compound  symmetry  case  theory  remark  result  measured
monostrontium ruthenate  P-6m2, No. 187  -  r2SCAN meta-GGA  -  maximum magnetic moment on an individual atom 0.63 μ_B; saturation magnetic polarisation J_s 0.00 T; energy change from FM to the most stable non-FM ordering -30.6 meV per magnetic atom  SrRuO3 (Pnma): ordered moment 1.4 μB (for Ru, neutron powder diffraction); SrRuO3 (orthorhombic, Pnma): saturation magnetisation 0.25 T (0 K)
SnTi36MgSi16N18  P-6m2, No. 187  -  r2SCAN meta-GGA  -  magnetic moment 0.00 μ_B/atom  -
SrSiO4H2  Cc, No. 9  -  HSE06 hybrid DFT  -  n-type Fermi surface complexity factor N_v*K* from HSE06 1; effective mass m* of electrons along the axis of smallest mass from the HSE06 hybrid functional 0.43 m_e; effective mass m* of electrons along the axis of largest mass from the HSE06 hybrid functional 0.47 m_e; HSE06 minimum direct CB1–CB2 splitting near the CBM 1.43 eV; assured n-type complexity factor calculated with the HSE06 hybrid functional 1; assured electron DOS mass m_de calculated with the HSE06 hybrid functional 0.44 m_e  -
DyICl2  C2/m  -  G0W0 from r2SCAN  4f levels left out  calculated direct–fundamental quasiparticle gap difference (G₀W₀, electron–hole interaction neglected) 0.20 eV  -
Li4HgCdSn2S8  Pm  (100) surface  r2SCAN+rVV10  -  depth of the conduction band minimum below the vacuum level in semilocal DFT 4.07 eV; VBM depth below vacuum (semi-local functional) 6.23 eV  -
cadmium germanium nitride  I-42d, No. 122  -  r2SCAN meta-GGA  -  density ρ 6.76 g/cm³; energy relative to competing phases 10 meV atom⁻¹; atomisation energy per atom 3.71 eV atom⁻¹  -
W3Ce2O12  C2/c, No. 15  -  HSE06 hybrid DFT  -  formation enthalpy -2.69 eV atom⁻¹  formation enthalpy -4694 kJ/mol, or -2.862 eV/atom
TaS2I2  C2/m  -  r2SCAN meta-GGA  -  magnetic moment 0.00 μ_B/atom  -